[PBEsol] bcc Fe [Im-3m]: elastic stiffness constant C12 = 173.5 GPa, elastic stiffness constant C44 = 131.5 GPa, highest spin moment of any atom = 2.135 μB, Poisson's ratio (Voigt–Reuss–Hill average) = 0.297, aggregate compressional wave velocity V_P = 6.520 km s⁻¹, v_t (polycrystal) = 3.505 km s⁻¹; vs experiment: C12 = 141 GPa (α, bcc, single crystal, 298 K), C44 = 117.83 GPa (single crystal, 300 K), ordered moment = 2.22 μB (bcc, for Fe, polarised neutron diffraction), Poisson's ratio = 0.28 (welded), longitudinal speed of sound = 5.84 km/s, transverse speed of sound = 3200 m/s, or 3.2 km/s
[PBE] fcc Co: elastic stiffness constant C12 = 175.3 GPa, elastic stiffness constant C44 = 146.4 GPa, highest spin moment of any atom = 1.642 μB; vs experiment: C12 = 160 GPa (298 K), C44 = 92 GPa (298 K); Co (cubic close-packed (fcc), nanocrystalline, Fm-3m): ordered moment = 1.8 μB (film, 21.6 nm, for Co, 300 K, SQUID magnetometry)